Simulation summary

bcc In, (111) surface plane, 4.3 Å film by r²SCAN (remark: doubtful) -> electronic density of states near the Fermi level (within about 0.2 eV) 0.256 states/eV per atom
VTaTe4 (P2/m, No. 10), free-standing 2D crystal, 2 layers by PBE -> WF 4.41 eV
ZnZr2PdIn (Cmmm, No. 65) by PBE -> average volume per atom 19.6 Å^3/atom
monoclinic Cu2GeS3 (Cc), (010) surface, 5.7 Å film by PBE (remark: doubtful) -> WF 5.14 eV
LiGa3 (Pm-3m, No. 221), (111) surface plane, 9.3 Å film by SCAN -> WF 4.14 eV
L12 ZrIr3 (Pm-3m) by PBE -> computed bandgap energy 0.00 eV
MgNiO2 (R-3m, No. 166), (11-20) surface plane, 4.5 Å film by PBEsol -> highest spin magnetic moment among all atomic sites 1.066 μ_B
ordered HgTe0.5Se0.5 (P-4m2, No. 115) by PBE -> average volume per atom 34.2 Å^3/atom
NbSn2 (Fddd, No. 70) by LDA -> electronic density of states near the Fermi level (within about 0.4 eV) 0.528 states/eV per atom
ScGaAl2N4 (Cm, No. 8) by PBE -> computed largest gap near EF 3.092 eV, computed energy separation between the highest filled and lowest empty states 3.092 eV
MgSnSiO5 (Amm2, No. 38) by PBE -> average volume per atom 11.5 Å^3/atom
LiPt3CdZn3 (P-4m2, No. 115), Na_Li, 1 in 4 by PBEsol -> electronic density of states near the Fermi level (within about 0.4 eV) 0.325 states/eV per atom
S (P3221, No. 154) by revPBE+D3(BJ) -> average volume per atom 21.4 Å^3/atom; vs observed: S (Fddd): volume 25.32 Å³/atom (diffraction)
r-BN by LDA (VWN) -> computed minimum vertical band gap 4.524 eV; vs observed: BN (hexagonal layered, P63/mmc): smallest direct gap 6.36 eV (film, 300 K, photocurrent excitation spectroscopy)
BiSb3SeTe5 (Cm, No. 8) by r²SCAN+D3(BJ) -> computed largest gap near EF 0.382 eV, computed energy separation between the highest filled and lowest empty states 0.382 eV
SiO2 (P21), (100) surface, 13.0 Å film by r²SCAN -> E_vac − E_VBM 7.15 eV; vs observed: SiO2 (amorphous): ionisation energy 9.4 eV